First-principles data

According to r²SCAN+D3(BJ), moschelite (mercurous iodide) (space group #139) has a volume of 35.8 Å³/atom. As measured, it has a volume of 34.92 Å³/atom (150 K, diffraction).
According to LDA, rhombohedral LaBiO3 (space group #161) ([0001] axis strained uniaxially by -1%) has a volume of 16.3 Å³/atom.
According to PET-OMat-S (machine-learned potential), trigonal titanium dioxide (space group #152) has a volume of 20.2 Å³/atom. Experiment gives TiO2 (P42/mnm) a volume of 10.40 Å³/atom (diffraction).
According to revPBE, BiAlO3 (space group R3m) (+2.4% biaxial strain in the (0001) plane) has a volume of 12.5 Å³/atom.
At the Stillinger-Weber (force field) level, trigonal Zn2SSe (space group #156) shows a volume of 21.4 Å³/atom.
According to PBE, InN (space group P-6m2) has a volume of 13.5 Å³/atom. Experimentally, InN (P63mc) has a volume of 15.39 Å³/atom (diffraction).
According to LDA, B2 cobalt aluminide (space group #221) has a volume of 11.0 Å³/atom.
According to PBE, Ba2Zn3O5 (space group Immm) (at 4 GPa) has a volume of 14.3 Å³/atom.
According to rSCAN, monoclinic W4Mo2Ir3Ag3 (space group #6) has a volume of 15.3 Å³/atom.
According to PBEsol, tetragonal InSi2NbO8 (space group #119) has a volume of 10.6 Å³/atom.
According to GFN1-xTB (tight binding), CSi3 (space group P-4m2) has a volume of 16.0 Å³/atom.
According to r2SCAN, rhombohedral Sc4Al3N7 (space group #166) ((0001) biaxial strain, ε = -3%) has a volume of 9.6 Å³/atom.
At the PET-OMat-S (machine-learned potential) level, trigonal holmium oxysulfide (space group #164) shows a volume of 16.3 Å³/atom.
At the PBE level, NaLiO (space group P63/mmc) shows a volume of 10.9 Å³/atom.
At the r²SCAN+rVV10 level, SnMgO2 (space group P4mm) shows a volume of 17.2 Å³/atom.
According to PET-OMat-S (machine-learned potential), orthorhombic TaMoRhCo (space group #47) (at a pressure of 7.5 GPa) has a volume of 14.0 Å³/atom.